DFT results

According to vdW-DF-cx, PoGa₂S₄ in I4/m, no. 87 (+1.2% equibiaxial strain in (001)) has a volume of 23.4 Å³ per atom.
At the LDA level, stibnite Sb2S3 in Pnma shows a volume of 23.0 Å³ per atom. Experimentally, Sb2S3 (Pnma) has a volume of 24.25 Å³/atom (diffraction).
At the HSE level, InGa3P3As in Amm2 shows a volume of 22.3 Å³ per atom.
According to GFN1-xTB (tight binding), Ga₃P₂As in P6₃mc, no. 186 has a volume of 23.0 Å³ per atom.
According to r²SCAN, B3As2Sb in P3m1 has a volume of 15.2 Å³ per atom.
At the LDA level, CdMgSSe in R3m, no. 160 (-1.5% equibiaxial strain in (0001)) shows a volume of 24.2 Å³ per atom.
At the GGA-PBEsol level, Hf₃SiC in Pm-3m, no. 221 shows a volume of 16.7 Å³ per atom.
At the LDA level, HgCdC₄N₄S₄ in I-4, no. 82 (uniaxially strained by -3% along [100]) shows a volume of 17.7 Å³ per atom.